Computed values

wolframite-type MgWO4, +1.6% biaxial strain parallel to (001) / DFT (r2SCAN) / volume: 11.2 Å³/atom [experiment: unstrained MgWO4 (P2/c): volume 10.98 Å³/atom (diffraction)]
InAl2BN4 (space group P-42m), at 10 GPa / DFT (PBEsol) / volume: 9.8 Å³/atom
Sr2Ni2Ru2Si3Ge (space group C2) / PET-OMat-S (machine-learned potential) / formation energy: -0.58 eV atom⁻¹
Sc2GeSb2Te7 (space group P-3m1), +2% biaxial strain parallel to (0001) / hybrid DFT (HSE06) / calculated VBM–CBM gap: 0.80 eV
AgAlGeSe3S (space group P1) / DFT (r2SCAN) / me*: 0.24 m₀
Ba2Mg2P2O (space group I4/mmm) / MACE-MPA-0 (machine-learned potential) / formation energy: -1.40 eV atom⁻¹
Cd2Zn3S3Se2 (space group R3m) / hybrid DFT (HSE06) / calculated lowest direct bandgap: 1.717 eV
Zn2SiO4 (space group P-3m1) / rigid-ion Morse (force field) / lowest zone-centre optic mode frequency (negative when imaginary): 72.16 cm-1
Al2BPAs2 (space group P3m1) / DFT (r2SCAN) / formation energy: -0.23 eV atom⁻¹
TaRhPdAg (space group Pmmm) / DFT (PBEsol) (remark: without LO-TO splitting) / maximum zone-center phonon frequency (no LO-TO splitting): 226 cm-1
NbMoCN (space group R3m) / hybrid DFT (HSE06) / density of states within about 0.2 eV of the Fermi energy: 0.282 states/eV per atom / ⟨vF⟩: 6.746 10⁵ m/s
CsCd2 (space group Imma) / DFT-LDA / volume: 33.0 Å³/atom
TlSe-type InGaTe2, +2% biaxial strain parallel to (110) / vdW-DF3-opt1 / strain energy: 4.097 meV/atom / average in-plane stress (σxx + σyy)/2 (tensile > 0): 1.206 GPa
TiMo2Ga (space group P4/mmm) / DFT (r2SCAN) / c-axis resistivity scaling figure of merit (ρ0λ): 12.34 10⁻¹⁶ Ω m²
Nb5Pd (space group Cmmm), -2% biaxial strain parallel to (010) / PET-OMat-S (machine-learned potential) / strain energy: 9.813 meV/atom / average in-plane stress (σxx + σyy)/2 (tensile > 0): -4.610 GPa
MgY2SiO6 (space group I4/m) / DFT (PBEsol) / me*: 0.66 m₀
HfPtSn2S8 (space group C2/m) / DD-r2SCANH / calculated lowest direct bandgap: 1.821 eV
CeSnO4 (space group P4/mmm), (1+1) SL / hybrid DFT (HSE06) (remark: doubtful) / hole effective mass mh* harmonically averaged over directions: 0.847 m₀
ZrSiC2 (space group P3m1), -2.4% biaxial strain in the (0001) plane / r2SCAN0 / calculated lowest direct bandgap: 1.777 eV
GaAl5N6 (space group P31m) / hybrid DFT (HSE06) / calculated VBM–CBM gap: 5.19 eV
Ba2BiSbO6 (space group C2/m) / DFT (PBEsol) / highest Gamma-point phonon wavenumber of the calculated cell: 654.8 cm-1 / energy of mixing ΔE_mix (reference states: BaBiO3 and BaSbO3, both in space group P-1): -115.9 meV/atom
La5LuIn2N2 (space group I4/mmm) / SCAN+rVV10 / volume: 25.5 Å³/atom
TiCoCuIn (space group F-43m) / AM05 / formation energy: -0.16 eV atom⁻¹
CsRb2Ir3S6 (space group Cm) / hybrid DFT (HSE06) / calculated VBM–CBM gap: 2.33 eV
NiCuAl2 (space group P3m1) / hybrid DFT (HSE06) / lowest zone-centre optic mode frequency (negative when imaginary): 92.48 cm-1
TaMo3CN (space group Imm2) / DFT (r2SCAN) / volume: 12.4 Å³/atom
Ba2CdB2O6 (space group C2/m) / r2SCAN+D3(BJ)-ATM (remark: without LO-TO splitting) / maximum zone-center phonon frequency (no LO-TO splitting): 1234 cm-1
MoTeS4 (space group P2/m), (100) in-plane biaxial strain of +3%, no out-of-plane cell relaxation / rVV10 (remark: doubtful: it relaxed to a cell whose proportions differ from the given one's by over 8%) / density of states within about 0.2 eV of the Fermi energy: 0.561 states/eV per atom / spin polarisation near the Fermi level: -5.36 % / max. atomic spin moment ms: 0.428 μ_B / strain energy: 17.37 meV/atom / average in-plane stress (σxx + σyy)/2 (tensile > 0): 3.820 GPa
V2NiCu (space group P4/mmm) / DFT (r2SCAN) / in-plane ρ0 × λ (⊥ c): 6.108 10⁻¹⁶ Ω m² / c-axis resistivity scaling figure of merit (ρ0λ): 11.66 10⁻¹⁶ Ω m²
Cu3PSe4 (space group P-43m) / DFT-LDA / density of states within about 0.2 eV of the Fermi energy: 0.341 states/eV per atom
Mg2BN2Cl (space group C2/c) / hybrid DFT (HSE06) / calculated VBM–CBM gap: 4.75 eV
SnI2 (space group P3m1) / DD-RSH-CAM / calculated lowest direct bandgap: 2.624 eV [experiment: SnI2 (layered 2H-PbI2 type (1T) monolayer, P-3m1): band gap 2.9 eV (monolayer, film, scanning tunnelling spectroscopy)]